{"formula": "orthorhombic WVC₂", "sg": "Pmm2", "xc": "PET-MAD-S 1.6 (machine-learned potential)", "lowest optical-branch frequency at the BZ center (negative for an imaginary mode) [1/cm]": 227.4}
{"formula": "rhombohedral K₂TaNbO₆", "sg": "R3m", "xc": "r2SCAN meta-GGA", "me* [mₑ]": 0.43}
{"formula": "alpha-Sn", "sg": "Fd3̄m", "case": "uniaxially strained by +1.5% along [111]", "xc": "DFT (PBEsol)", "cell volume per atom [Å3/atom]": 34.9, "measured": "unstrained Sn (Fd-3m): volume = 34.19 Å³/atom (diffraction)"}
{"formula": "GeSi3", "sg": "C2", "case": "-1.5% biaxial strain in the (001) plane", "xc": "DFT (PBEsol)", "strain energy [meV atom⁻¹]": 5.069, "mean in-plane normal stress in the tension-positive convention [GPa]": -2.458}
{"formula": "ZrPtS₂Se₂", "case": "2D sheet, strained +0.75% along both in-plane axes", "xc": "PET-OMat-S (machine-learned potential)", "lowest optical-branch frequency at the BZ center (negative for an imaginary mode) [1/cm]": 51.35}
{"formula": "LaAlGa2O6", "sg": "R3", "xc": "AM05", "calculated smallest valence-to-conduction band gap at the same k-point [eV]": 3.257}
{"formula": "ThCr2Si2-type LaPd₂As₂", "case": "-2% biaxial strain parallel to (001)", "xc": "DFT-LDA", "remark": "without LO-TO splitting", "top zone-centre optical mode [1/cm]": 239}
{"formula": "orthorhombic CsCu₂Br₃", "sg": "Cmcm", "xc": "MACE-MPA-0 (machine-learned potential)", "cell volume per atom [Å3/atom]": 32.0, "measured": "volume = 29.52 Å³/atom (diffraction)"}
{"formula": "rutile TiO2", "sg": "P42/mnm", "case": "-3% biaxial strain in the (100) plane", "xc": "r2SCAN meta-GGA", "cell volume per atom [Å3/atom]": 10.1, "measured": "unstrained TiO2 (P42/mnm): volume = 10.41 Å³/atom (diffraction)"}
{"formula": "In2AlN3", "sg": "Cmc21", "xc": "DFT (PBE)", "cell volume per atom [Å3/atom]": 14.0}
{"formula": "Cd2Zn6SeS5Te2", "sg": "Cmm2", "case": "+2% biaxial strain in the (001) plane", "xc": "DFT (PBE)", "calculated bandgap [eV]": 0.90}
{"formula": "trigonal CsSbP₂O₈", "sg": "P3̄", "case": "uniaxially strained by -0.8% along [0001]", "xc": "DFT (PBEsol)", "lowest optical-branch frequency at the BZ center (negative for an imaginary mode) [1/cm]": 55.14, "relative permittivity εr (electronic contribution, averaged over directions)": 2.838, "mean long-wavelength refractive index": 1.685, "extraordinary minus ordinary refractive index": 0.004}
{"formula": "trigonal Ga₂AlAs₃", "sg": "P3m1", "xc": "PBE+D4", "cell volume per atom [Å3/atom]": 22.8}
{"formula": "W3HfO8", "sg": "P2/m", "xc": "r2SCAN meta-GGA", "calculated bandgap [eV]": 0.00}
{"formula": "BaSrZr2O6", "sg": "Fm-3m", "case": "on the lattice of BaSrRu2O6", "xc": "revPBE", "calculated bandgap [eV]": 3.56}
{"formula": "tetragonal ZrVSe₄", "sg": "P4/mmm", "xc": "DFT (PBEsol)", "net spin moment [μ_B/atom]": 0.32}